| compound | symmetry | system | method | result | expt. |
|---|---|---|---|---|---|
| Y3Si2F | P-4m2 | - | SCAN | density of states within about 0.4 eV of the Fermi level 0.592 states/eV per atom | - |
| lithium tantalate | R-3c | - | MACE-MPA-0 (machine-learned potential) | volume 11.0 Å³/atom | LiTaO3 (R3c): volume 10.56 Å³/atom (diffraction) |
| Ta2WCo | Fm-3m | - | DFT (PBEsol) | net magnetic moment 0.26 μB/atom | - |
| ordered Al0.5Ga0.5P | P-4m2 | (1+1) SL | DFT (PBE) | density 3.157 g/cm³; mean distance to the nearest neighbour 2.382 Å; lattice constant a 3.895 Å; lattice constant c 5.500 Å; mean distance from Ga to its 4 nearest neighbours 2.388 Å; mean distance from Al to its 4 nearest neighbours 2.380 Å | - |